Lattice constant c: calculated and measured

Nb5Pd4As4 (I4/m). Calculations give 3.778 Å with r²SCAN. Measurements give 3.787 Å (diffraction).

H4AlNF4 (I4/mcm). Calculations give 12.77 Å with PBE+D3(BJ). Experiment gives 12.715 Å.

CaMn2Sb2 (P-3m1). Calculations give 7.464 Å with PBE and 7.368 Å with PBEsol. In the lab it is 7.456 Å (single crystal, 120 K, single-crystal XRD).

eta-MgZn2 (P63/mmc). Calculations give 8.366 Å with r²SCAN, 8.446 Å with PBE and 8.316 Å with PBEsol. Experiment gives 8.52 Å (η (hexagonal), precipitate in Al alloy matrix).

Ba-122 (BaFe2As2). Calculations give 12.7 Å with PBE, 12.66 Å with r²SCAN and 12.35 Å with PBEsol. Measurements give 12.99 Å (tetragonal, 298 K).

KMo3Te3 (P63/m). Calculations give 4.534 Å with LDA, 4.562 Å with PBEsol and 4.601 Å with r²SCAN. In the lab it is 4.6 Å.

CaPd2P2 (I4/mmm). Calculations give 9.616 Å with PBEsol, 9.695 Å with r²SCAN and 9.69 Å with PBE. In the lab it is 9.659 Å (ThCr2Si2 type, X-ray powder diffraction), 9.642 Å (powder X-ray diffraction) and 9.656 Å (ThCr2Si2 type, X-ray powder diffraction).

DyNiB4 (I4/mmm). Calculations give 8.509 Å with PBE. Experiment gives 8.522 Å (298 K).

ZrPd2 (I4/mmm). Calculations give 8.683 Å with r²SCAN and 8.609 Å with PBEsol. Experiment gives 8.644 Å (MoSi2 type).

D019 V3Sn (P63/mmc). Calculations give 4.468 Å with PBEsol, 4.506 Å with r²SCAN and 4.526 Å with PBE. Measurements give 4.555 Å (diffraction).

DyMnO3 (P63cm). Calculations give 11.54 Å with PBE+U. Experiment gives 11.45 Å (hexagonal) and 11.453 Å (diffraction).

La2NBi (P4/nmm). Calculations give 9.551 Å with r²SCAN and 9.416 Å with PBEsol. In the lab it is 9.483 Å.